First-principles data

At the DFT (PBE) level, LiMg2Ag (space group Fm-3m) (-0.75% uniaxial strain along [111]) shows a theoretical band-gap energy of 0.0 eV.

At the PBE+D3(BJ) level, In2Sb2SeTe5 (space group Cm) (remark: doubtful) shows a near-Fermi-level density of states (DOS, window half-width ≈ 0.2 eV) of 0.186 states/eV per atom.

At the MACE-MPA-0 (machine-learned potential) level, Ni2Cu3Al3 (space group P-6m2) shows a compression modulus of 130 GPa.

At the RPBE level, HfFeGe (space group P-62m) shows a near-Fermi-level density of states (DOS, window half-width ≈ 0.2 eV) of 0.565 states/eV per atom.

According to DFT (PBEsol), ordered W0.75Mo0.25C (space group Imm2) (+1.5% uniaxial strain along [100]) has a V/N of 10 Å³/atom.

According to DFT (PBEsol), CeZn5 (space group P6/mmm) (+2.4% biaxial strain in the (11-20) plane) (remark: doubtful) has a near-Fermi-level density of states (DOS, window half-width ≈ 0.2 eV) of 1.284 states/eV per atom and a degree of spin polarisation around EF of 57.95 %.

According to DFT-LDA, ZrTi2VSi4 (space group Pmmm) (at 6 GPa) has a V/N of 14 Å³/atom.

According to r2SCAN meta-GGA, ordered NiSi0.25Ge0.75 (space group Pmn21) has a near-Fermi-level density of states (DOS, window half-width ≈ 0.4 eV) of 0.288 states/eV per atom.

According to r2SCAN meta-GGA, zinc-blende Sn0.5Ge0.5 (at 6 GPa) (remark: without LO-TO splitting) has a top zone-centre optical mode of 263 cm-1.

According to PET-OMat-S (machine-learned potential), ordered AlP0.5As0.5 (space group R3m) has a ΔHf of -0.5 eV per atom.

At the DFT (PBEsol) level, MgGa2S2Se2 (space group C2) (+0.75% biaxial strain in the (001) plane) shows a harmonic mean of the directional hole effective masses of 0.546 m₀, a total energy per atom referenced to zero strain of 0.539 meV atom⁻¹ and a mean in-plane stress σ∥ (positive = tensile) of 0.585 GPa.

At the PET-OMat-S (machine-learned potential) level, InGa3AlP5 (space group R3m) (+0.75% biaxial strain in the (0001) plane) shows a V/N of 22 Å³/atom.

At the DFT-LDA level, a two-dimensional structure of ZrMo2O8 (+2% biaxial strain in its plane) shows an ionization potential of 8.9 eV.

According to DFT (PBE), Ba3V2O7 (space group I4/mmm) (on the lattice of Ba3Zr2O7) has a near-Fermi-level density of states (DOS, window half-width ≈ 0.4 eV) of 0.339 states/eV per atom and a degree of spin polarisation around EF of 92.90 %.

According to PET-OMat-S (machine-learned potential), TaWMo2N4 (space group P3m1) (-1% uniaxial strain along [0001]) has a V/N of 10 Å³/atom.

At the DFT (PBEsol) level, CsCl-type TiZn shows a V/N of 15 Å³/atom.

According to r2SCAN meta-GGA, MgCd2TeO6 (space group Fm-3m) has a density of 6.728 g/cc, an avg. NN distance rNN of 2.071 Å, a unit-cell parameter a of 7.757 Å and an average nearest-neighbor distance at the 12-coordinate Cd site of 2.743 Å.

According to DFT (PBEsol), Pb5C4Ge (space group P3m1) has a density of 9.287 g/cc, an avg. NN distance rNN of 2.335 Å, a unit-cell parameter a of 3.816 Å, a length of lattice vector c of 16.40 Å and a mean first-shell distance ⟨R⟩ for the Pb site of 2.314 Å.

As measured, unstrained Cu3TeS3Cl (R3m) has a highest zone-centre phonon of 359 cm⁻¹ (powder, Raman). According to SevenNet-0 (machine-learned potential), Cu3TeS3Cl (space group R3m) (-1.6% biaxial strain in the (0001) plane) (remark: without LO-TO splitting) has a top zone-centre optical mode of 325 cm-1.

At the PET-MAD-S 1.6 (machine-learned potential) level, Sn5Ge (space group Cm) (+3.6% biaxial strain in the (010) plane, other dimensions held) shows a total energy per atom referenced to zero strain of 24.26 meV atom⁻¹ and a mean in-plane stress σ∥ (positive = tensile) of 2.999 GPa.

According to DFT-LDA, ilmenite-type LiNbO3 (space group R-3) has a harmonic mean of the directional hole effective masses of 1.726 m₀.

At the DFT (PBE) level, Hf4CN2 (space group I-4m2) (-0.75% uniaxial strain along [110]) shows a near-Fermi-level density of states (DOS, window half-width ≈ 0.2 eV) of 0.573 states/eV per atom, a total energy per atom referenced to zero strain of 0.642 meV atom⁻¹ and a uniaxial stress σ (positive in tension) of -1.978 GPa.

At the r2SCAN meta-GGA level, KLiO (space group F-43m) shows a theoretical band-gap energy of 2.9 eV.

At the DFT-LDA level, orthorhombic CaHfO3 (space group Pnma) (+1% biaxial strain in the (100) plane) shows a V/N of 12 Å³/atom.

In the lab, ScNbO4 (monoclinic wolframite-type, P2/c) at ambient pressure shows a band gap of 4.8 eV (powder, UV-vis diffuse reflectance). According to DFT (PBEsol), ScNbO4 (space group P-4m2) (at 12 GPa) has a theoretical direct gap Eg,dir of 2.265 eV.

At the r2SCAN meta-GGA level, antifluorite Li2O (+1.2% biaxial strain in the (110) plane) (remark: doubtful) shows a frequency of the lowest Γ-point optical mode (negative values denote imaginary frequencies) of 422.3 cm-1.

According to DFT (PBE), CoPdSi2 (space group Pmn21) has a ΔHf of -0.5 eV per atom.

According to MACE-MPA-0+D3(BJ) (machine-learned potential), GaAlB2N4 (space group P-6m2) has a C44 of 18.04 GPa.

At the r2SCAN meta-GGA level, ordered Sn0.5Ge0.25Si0.25 (space group C2/m) shows a ΔHf of 0.1 eV per atom.

At the rev-vdW-DF2 level, TiMoN2 (space group P-3m1) shows a V/N of 10 Å³/atom.

According to PBE+U, Mg3Mn2O6 (space group R-3c) has a unit-cell parameter a of 8.827 Å and a length of lattice vector c of 10.38 Å.

According to r2SCAN meta-GGA, VMoN2 (space group P-3m1) has a V/N of 9 Å³/atom.